With r2SCAN, we obtain for SnF₃ (Fm3̄m) a shear modulus of 15 GPa and a modulus of elasticity in tension of 42 GPa.

Calculations on LaIrSn (P-62m) with r2SCAN yield a shear modulus of 39.9 GPa.

Calculations on Mg3CoO4 (Pm-3m) with r²SCAN+U yield a shear modulus of 120 GPa and a modulus of elasticity in tension of 293 GPa.

With r2SCAN, we obtain for SnMnNi₂ (P4/mmm) a shear modulus of 50 GPa and a modulus of elasticity in tension of 134 GPa.

With r2SCAN, we obtain for Ca2EuAlO5 (P4mm) a shear modulus of 91 GPa and a modulus of elasticity in tension of 226 GPa.

Calculations on MoCo2B4 (Immm) with r2SCAN yield a shear modulus of 198 GPa and a modulus of elasticity in tension of 494 GPa. In the lab, it shows a Young's modulus of 420 GPa (nanoindentation).

With r2SCAN, we obtain for EuRuRhP2 (I-4m2) a shear modulus of 47 GPa and a modulus of elasticity in tension of 121 GPa.

Calculations on Li₂NH (Pnma) with PBE yield a shear modulus of 30.4 GPa and a modulus of elasticity in tension of 72 GPa.

Calculations on CrMoB₈ (P2/m) with r2SCAN yield a shear modulus of 257 GPa and a modulus of elasticity in tension of 579 GPa.

With r2SCAN, we obtain for trirutile TiLi₂F₆ a shear modulus of 33.2 GPa and a modulus of elasticity in tension of 83 GPa.

With r2SCAN, we obtain for 2H-NbLiS₂ a shear modulus of 61.5 GPa and a modulus of elasticity in tension of 149 GPa.

With r2SCAN, we obtain for CuBO₂ (R3̄m) a shear modulus of 83 GPa and a modulus of elasticity in tension of 226 GPa.